Calculated properties

IrInSn [F4̄3m]
functional: r²SCAN
V/N: 21.3 Å³ per atom

Cs₂TcO₃F₃ [R3m]
functional: r²SCAN
V/N: 20.9 Å³ per atom

polar Dion–Jacobson phase CsNdNb₂O₇
functional: PBEsol
V/N: 15.1 Å³ per atom
measured: volume 15.13 Å³/atom (diffraction)

CsPt4 [P63/mmc]
functional: r²SCAN
V/N: 30.7 Å³ per atom

KAsS₂ [R3̄]
functional: r²SCAN+rVV10
V/N: 27.4 Å³ per atom

Rb₃Mg₃CH₃Br₈ [Ama2]
functional: r²SCAN+rVV10
V/N: 24.9 Å³ per atom

PdBiSb [P2₁3]
functional: r²SCAN
V/N: 24.6 Å³ per atom

KHfAsSe [R3m]
functional: r²SCAN
V/N: 25.9 Å³ per atom

K3CuGeSi3 [Pmn21]
functional: r²SCAN
V/N: 28.3 Å³ per atom

ZnGa₅TiN₇ [P1]
functional: r²SCAN
V/N: 11.6 Å³ per atom

AgCd₈ [I4/mmm]
functional: r²SCAN
V/N: 20.9 Å³ per atom

Sb₂AsSe₂ [C2/m]
functional: r²SCAN+D4
V/N: 26.8 Å³ per atom

K2Sc6Te9 [P-62m]
functional: PBEsol
V/N: 30.4 Å³ per atom

CaPaF6 [Fm-3m]
functional: r²SCAN
V/N: 22.1 Å³ per atom

cubic Yb₄As₃
functional: r²SCAN
V/N: 23.9 Å³ per atom
measured: Yb4As3 (R3c): volume 24.48 Å³/atom (diffraction)

Rb3Mg2Cl7 [I4/mmm]
functional: r²SCAN+rVV10
V/N: 26.6 Å³ per atom

CsLa₅Ni₁₂Ge₁₂ [P4/mmm]
functional: r²SCAN
V/N: 18.4 Å³ per atom

Ba₈Zr₅W₂O₂₄ [Cmmm]
functional: r²SCAN
V/N: 15.0 Å³ per atom

KFeSi4O10 [P21212]
functional: r²SCAN+U
V/N: 13.5 Å³ per atom

ordered InAs₀.₈P₀.₂ [P2₁]
functional: r²SCAN
V/N: 27.9 Å³ per atom

Sr₃Hf₄Zn₁₀ [P6̄m2]
functional: r²SCAN+rVV10
V/N: 22.4 Å³ per atom

MgScReN₄ [P4₁22]
functional: HSEsol
V/N: 11.4 Å³ per atom

Ag₇CmNbV₇O₈F₃₂ [P1]
functional: r²SCAN
V/N: 13.2 Å³ per atom

CaGaAlGe [P3̄m1]
functional: r²SCAN
V/N: 22.1 Å³ per atom

V12O13 [R-3]
functional: r²SCAN
V/N: 10.2 Å³ per atom

Co7Pt3 [C2/m]
functional: r²SCAN
V/N: 12.4 Å³ per atom

CaCdO₂ [I4₁/amd]
functional: HSE06
V/N: 13.3 Å³ per atom

Ta₄₈Ge₁₅Sb [P1]
functional: r²SCAN
V/N: 17.4 Å³ per atom

ZnCN₂ (zinc carbodiimide) [P4₂/mmc], NSP calculation
functional: r²SCAN
V/N: 12.9 Å³ per atom
measured: ZnCN2 (I-42d): volume 13.16 Å³/atom (293 K, diffraction)

MgHfZr₄N₆ [C2/m]
functional: r²SCAN
V/N: 11.7 Å³ per atom

CaPb(BO₃)₂ [R3̄]
functional: r²SCAN
V/N: 11.7 Å³ per atom

CaC2-type barium dioxide
functional: r²SCAN
V/N: 16.6 Å³ per atom
measured: volume 16.52 Å³/atom (diffraction)